First-principles data

At the GW (G0W0 from PBE) level, ordered Mg$_{0.5}$Zn$_{0.5}$O [P3m1, No. 156] (P = 15 GPa) shows a computed energy gap of 3.9 eV. Measurements on Mg0.5Zn0.5O (alloy) find a band gap of 4.5 eV (film, metastable solid solution).
At the SCAN level, PbSnO3 [Amm2] shows a computed energy gap of 1.5 eV. Experiment gives PbSnO3 (Fd-3m) a band gap of 2.8 eV (powder, UV-vis diffuse reflectance).
According to r²SCAN, ordered Hf$_{0.25}$Zr$_{0.75}$O$_{2}$ [Pmm2, No. 25] has a computed energy gap of 4.7 eV.
According to PBEsol, HfTiO4 [Cm] has a computed energy gap of 3.1 eV. Measurements on HfTiO4 (orthorhombic, Pbcn) find an optical gap of 3.42 eV (film, as deposited, indirect allowed transition, XPS Hf:Ti 0.48:0.52, optical absorption).
At the B3PW91 level, Cd$_{2}$AsI [P3m1, No. 156] shows a computed energy gap of 0.8 eV.
According to PBE, NbWO$_{4}$ [Cmmm, No. 65] (+2.25% strain along [001], no Poisson relaxation) has a computed energy gap of 0.0 eV.
At the optB88-vdW level, PdTe$_{2}$ [Pa-3, No. 205] shows a computed energy gap of 0.0 eV. In the lab, PdTe2 (P-3m1) shows a band gap of 0 eV (a metal, no gap).
According to r²SCAN, TaWCo$_{3}$Cu [R3m, No. 160] (under biaxial strain of -0.5% in the (0001) plane) has a computed energy gap of 0.0 eV.
According to GLLB-SC, CsPbCl$_{3}$ [Pm-3m, No. 221] (same cell size and shape as CsPbBr$_{3}$) has a computed energy gap of 4.6 eV.
At the LDA level, tetragonal zircon BiVO$_{4}$ [I4$_{1}$/amd, No. 141] (uniaxial [110] strain of +2.4%) shows a computed energy gap of 2.5 eV.
At the r²SCAN level, BaSnZr2O6 [Pmm2] (-1% biaxial strain in the (001) plane) shows a computed energy gap of 3.2 eV.
According to HSE06@PBE, Zn$_{2}$Ge$_{2}$AsP$_{3}$ [C2, No. 5] has a computed energy gap of 1.8 eV.
At the r²SCAN level, ordered PbS$_{0.5}$Te$_{0.5}$ [P4/nmm, No. 129] (P = 1.5 GPa) shows a computed energy gap of 0.5 eV.
At the GW (G0W0 from PBE) level, wurtzite BP shows a computed energy gap of 1.6 eV. As measured, BP (adamantine, F-43m) has a band gap of 2.0 eV (300 K).
According to HSE06, TiSi$_{3}$O$_{8}$ [P3, No. 143] (P = 1.5 GPa) has a computed energy gap of 6.1 eV.
According to revPBE+D3(BJ), Zn$_{5}$S$_{3}$SeTe [C222, No. 21] has a computed energy gap of 1.5 eV.